Calculated properties

Calculations on C14 YOs$_{2}$ in P6$_{3}$/mmc with HSE06+D3 yield a formation energy from the elements of -0.29 eV/atom. As measured, YOs2 (P63/mmc) has a formation enthalpy of -74.4 kJ/mol (powder, direct synthesis calorimetry at 1473 K).
Calculations on FeB-type lanthanum monosilicide in Pnma with BLYP yield a formation energy from the elements of -0.62 eV/atom. Experimentally, LaSi (Pnma) has a formation enthalpy of -130 kJ/mol, or -0.65 eV/atom (298 K).
With RPBE, we obtain for Zr5Ge3 in P63/mcm a formation energy from the elements of -0.78 eV/atom.
Calculations on sodium lutetium sulfide in R$\bar{3}$m with rev-vdW-DF2 yield a formation energy from the elements of -1.92 eV/atom.
With PBE+U, we obtain for bismuth iron molybdate in C2/c a formation energy from the elements of -1.80 eV/atom.
Calculations on C15 NbCr$_{2}$ with MS2 yield a formation energy from the elements of 0.11 eV/atom. When it is measured, the formation enthalpy is -20.9 kJ/mol.
Calculations on fluorite-type mercuric fluoride with revTPSS yield a formation energy from the elements of -1.37 eV/atom. In the lab, it shows a formation enthalpy of -422.58 kJ/mol (298 K).
With BEEF-vdW, we obtain for B1 ytterbium arsenide a formation energy from the elements of -1.06 eV/atom. As measured, YbAs (Fm-3m) has a formation enthalpy of -61.8 kcal/mol, or -1.34 eV/atom (NaCl structure).